According to SevenNet-0 (machine-learned potential), orthorhombic osmium tetraphosphide (C222₁) has an atomic volume of 16 Å3/atom. At the PET-OMAD-S (machine-learned potential) level, monoclinic Al₆AsP₂Sb₃ (C2/m) shows an atomic volume of 20 Å3/atom. According to r2SCAN, tetragonal Cs₄TlCl₅ (I4) has an atomic volume of 41 Å3/atom. At the SOGGA11 level, hexagonal Mo₄ZnGaC₂ (P-6m2) shows an atomic volume of 14 Å3/atom. Measurements on Ba3V2O8 (R-3m) find a volume of 15.88 Å³/atom (diffraction). According to revTPSS, rhombohedral barium orthovanadate (R-3m) has an atomic volume of 16 Å3/atom. In experiments on unstrained HfO2 (P21/c), the volume is 11.53 Å³/atom (diffraction). At the r2SCAN level, orthorhombic hafnia (Pca2₁) (biaxial ε_∥ = +2%, (100) plane) shows an atomic volume of 11 Å3/atom. According to rVV10, orthorhombic SbO₂At (Cmcm) has an atomic volume of 22 Å3/atom. At the rev-vdW-DF2 level, tetragonal ordered Ta₁.₅Nb₀.₅W (P4/mmm) shows an atomic volume of 17 Å3/atom. At the r2SCAN+D3(BJ)-ATM level, tetragonal Zr₃TaV₄Ge₄ (I4mm) shows an atomic volume of 16 Å3/atom. At the HSE06 level, monoclinic Cs₂CaZn₂Se₃S (Cm) shows an atomic volume of 29 Å3/atom. According to PET-OMAD-S (machine-learned potential), monoclinic B₃PAsSb (Cm) ([100] axis strained uniaxially by -0.8%) has an atomic volume of 14 Å3/atom. In experiments on GaAs (F-43m), the volume is 22.59 Å³/atom (diffraction). At the vdW-DF3-opt1 level, hexagonal gallium(III) arsenide (P6₃/mmc) shows an atomic volume of 19 Å3/atom. Measurements on ZnMoO4 (P-1) find a volume of 14.27 Å³/atom (diffraction). At the r2SCAN level, monoclinic zinc molybdate (P2₁/c) shows an atomic volume of 26 Å3/atom. At the PBEsol level, tetragonal MoCu₂ (P4/mmm) shows an atomic volume of 17 Å3/atom. According to BEEF-vdW, tetragonal CaCu₂InS₄ (I-42m) has an atomic volume of 21 Å3/atom. According to LDA, tetragonal Na₂Bi₂O₂SSe (P4mm) has an atomic volume of 19 Å3/atom. According to PBEsol, KLi4NBr2 (R-3m) has an atomic volume of 18 Å3/atom. At the r2SCAN level, Mg2ZnBN3 (P63/mmc) shows an atomic volume of 12 Å3/atom. At the HISS+SOC level, rhombohedral ordered Mg₀.₅Zn₀.₅S₀.₂₅Se₀.₇₅ (R3m) shows an atomic volume of 23 Å3/atom. According to LDA, ZnAl2SnN4 (I-4) has an atomic volume of 12 Å3/atom. At the MACE-MPA-0 (machine-learned potential) level, monoclinic Mg₂ScAl₃O₈ (Cm) shows an atomic volume of 9 Å3/atom. According to LDA, CsNaGe2F6 (Pm) has an atomic volume of 20 Å3/atom. At the r2SCAN+D3(BJ) level, rhombohedral zirconium(IV) sulfide (R-3m) shows an atomic volume of 23 Å3/atom. At the HSE06+D3(BJ) level, trigonal Sn₄TiS₄Se₆ (P3m1) (biaxial ε_∥ = +2.25%, (0001) plane) shows an atomic volume of 23 Å3/atom.